Bi2ZnB2O7 (Pba2): theory against experiment

Volume: calculated: revPBE 12.95 Å³/atom; r2SCAN meta-GGA 12.18 Å³/atom; r2SCAN0 12.01 Å³/atom; HSEsol 11.88 Å³/atom; AM05 12.18 Å³/atom; GGA-PBEsol 12.05 Å³/atom; DFT-LDA 11.65 Å³/atom; revTPSS 12.22 Å³/atom; HSE06 hybrid DFT 12.24 Å³/atom; vdW-DF3-opt2 12.2 Å³/atom; GGA-PBE 12.59 Å³/atom; PBE0 12.23 Å³/atom; rev-vdW-DF2 12.26 Å³/atom; vdW-DF2 13.11 Å³/atom | lab: 12.13 Å³/atom (293 K, diffraction)
Static dielectric constant: calculated: r2SCAN meta-GGA 19.8; PBE+D3 20.6; HSE06 hybrid DFT 20.8; r2SCAN+D4 19.3; GGA-PBE 22.4; revPBE 25.1; r2SCANh 19.5; r2SCAN+D3 19.2; r2SCAN+rVV10 19; GGA-PBEsol 20.4; PBE0 20.7; DFT-LDA 19.1; BLYP 23.9; r2SCAN0 19.2 | lab: 18.3 (orthorhombic, single crystal, 298 K, component eps33, constant stress)
Density: calculated: HSE06 hybrid DFT 6.97 g/cm³; r2SCAN meta-GGA 7.01 g/cm³ | lab: 7.036 g/cm³ (orthorhombic, single crystal)